DFT results

formula & symmetry & experimental value & method & average volume per atom [A^3/atom] \\
\hline
CdO & F-43m & CdO (Fm-3m): volume = 12.95 Å³/atom (diffraction) & MACE-MPA-0 (machine-learned potential) & 17.1 \\